hexagonal Ca3SiO5 (No. 186) by hybrid DFT (HSE06) => computed widest band gap in the vicinity of the Fermi level 4.367 eV, computed HOMO-LUMO gap 4.367 eV
hexagonal Fe6ZrGe6 (No. 191), (10-11) facet, 7.6 Å film by PET-OMat-S (machine-learned potential) (remark: not the ground state) => E_surf 1.34 J m-2
tetragonal SnSr2O4 (No. 138), Hf substituting for Sn (Hf_Sn), 1 in 4 by hybrid DFT (HSE06) => computed widest band gap in the vicinity of the Fermi level 4.811 eV, computed HOMO-LUMO gap 4.811 eV [experimental value: undoped SnSr2O4 (Cmce): optical gap = 4.6 eV (roughly, at an unstated temperature, by optical absorption)]
Sc10SbAs7Se2 (Pm) by BEEF-vdW => electronic density of states near the Fermi level (within about 0.4 eV) 0.291 states/eV per atom
trigonal GaCdInF6 (No. 149), S substituting for F (S_F), 1 in 18 by DFT (PBEsol) => total spin magnetic moment of the cell 1 μ_B
orthorhombic RuSb (No. 62), (0 1 0) facet, 9.5 Å film by DFT (PBEsol) => electronic density of states near the Fermi level (within about 0.4 eV) 1.018 states/eV per atom
Mg3La2Pd2 (C2/m), (100) surface, 4.8 Å film by DFT (PBEsol) => work function Φ 2.78 eV
orthorhombic WV2TiN2 (No. 44) by SCAN+rVV10 (remark: doubtful: it includes the strain energy of another functional's geometry) => formation energy -0.92 eV atom⁻¹
monoclinic Al2La8Ge (No. 12) by PET-OMAD-S (machine-learned potential) => polycrystalline shear modulus in the Voigt-Reuss-Hill approximation 14.94 GPa, Young's modulus E in the Hill approximation 39.92 GPa, Hill-averaged Poisson ratio 0.336, polycrystalline longitudinal sound velocity 3.063 km/s, transverse acoustic velocity vT in polycrystalline form 1.522 km/s, Debye temperature derived from elastic moduli 165.6 K
Fe6CoPt (Pmmm), Ru substituting for Co, 1 in 4 by DFT (r2SCAN) => substitutional energy 0.57 eV
hexagonal Ni2YGe (No. 194), (10-10) facet, 7.0 Å film by DFT (LDA) (remark: doubtful: it includes the strain energy of another functional's geometry) => E_surf 2.15 J m-2
tetragonal AlGaAu2Ca (No. 129) by DFT (r2SCAN) => unit cell dimension a 4.346 Å, lattice constant c 10.68 Å
trigonal Al2ZnY3 (No. 164) by DFT (PBEsol) => elastic stiffness c33 160.1 GPa, elastic stiffness c44 36.45 GPa, Hill-averaged Poisson ratio 0.253, polycrystalline longitudinal sound velocity 5.099 km/s, transverse acoustic velocity vT in polycrystalline form 2.933 km/s, Debye temperature derived from elastic moduli 344.1 K
tetragonal NiCoFe14 (No. 139) by DFT (PBEsol) => formation energy 0.01 eV atom⁻¹
fergusonite NbYO4 by TASK => computed widest band gap in the vicinity of the Fermi level 4.594 eV, computed HOMO-LUMO gap 4.594 eV [experimental value: band gap = 4.1 eV]
monoclinic PbLiCsSe2 (No. 12) by r2SCAN+rVV10 (remark: doubtful) => reciprocal of the direction-averaged inverse hole effective mass 2.050 m_0
monoclinic Mo4W2Ta (No. 8), (0 1 0) facet, 4.7 Å film by DFT (r2SCAN) => E_surf 3.76 J m-2
orthorhombic InRuZr (No. 63), (1 1 0) facet, 8.1 Å film by hybrid DFT (HSE06) => electronic density of states near the Fermi level (within about 0.2 eV) 0.435 states/eV per atom
monoclinic Zn3Cd4SeS6 (No. 5), close pair by rev-vdW-DF2 (remark: doubtful: it includes the strain energy of another functional's geometry) => defect pairing energy (negative when pairing is favourable) 0.004 eV
La3SnO3 (P-1), As substituting for O (site 3 of 3), 1 in 12 by r2SCAN+rVV10 (remark: doubtful: it includes the strain energy of another functional's geometry) => substitutional energy 4.47 eV
monoclinic Bi5Sn2In5 (No. 12), Ge substituting for Bi (Ge_Bi) (12-fold site), 1 in 15 by BEEF-vdW => electronic density of states near the Fermi level (within about 0.4 eV) 0.524 states/eV per atom
tetragonal Pd8Rh (No. 139) by MACE-MPA-0 (machine-learned potential) => volume 15.3 Å³/atom
WC-type MoN (P-6m2) by mTASK => electronic density of states near the Fermi level (within about 0.4 eV) 0.507 states/eV per atom
Ta4Nb2C3 (P31m), neutral N interstitial, 27-atom cell, from the pure elements by DFT (r2SCAN) => E_f -1.76 eV
triclinic Ag3Co4Ru (No. 1) by PBEsol+DMFT => largest long-lived d-shell local moment in the paramagnetic state 1.237 μ_B, instantaneous d-shell moment (maximum over sites) 1.730 μ_B, QP mass enhancement 2.687
tetragonal Na4Rb2Cs2SeS3 (No. 107) by DFT (PBEsol) => formation energy -1.10 eV atom⁻¹
La2Au4InGa3 (P-4m2), neutral La interstitial, 30-atom cell, from the pure elements by DFT (PBEsol) => E_f 1.95 eV
La2FeCoCGe2 (Cm), (010) surface, 6.0 Å film by DFT (LDA) => work function Φ 3.68 eV
orthorhombic Zn3Ca5 (No. 69), Cu substituting for Zn (Cu_Zn) (8-fold site), 1 in 12 by DFT (r2SCAN) => unit cell dimension a 10.96 Å, cell length b 10.97 Å, lattice constant c 15.57 Å, average distance from the impurity site to the 8 nearest atoms 3.233 Å, relative change in mean atomic volume -0.673 %
cubic PuO2 (No. 225), neutral O vacancy (V_O), 24-atom cell, O-rich by MACE-MPA-0 (machine-learned potential) => E_f 3.80 eV
anti-ReO3 Cu3N, Cl substituting for N (Cl_N), 1 in 8 by DFT (r2SCAN) => unit cell dimension a 3.781 Å, average distance from the impurity site to the 6 nearest atoms 2.695 Å, relative change in mean atomic volume -0.624 %
orthorhombic W3NbTa2 (No. 65), (0 1 0) facet, 13.6 Å film by DFT (r2SCAN) => work function Φ 4.76 eV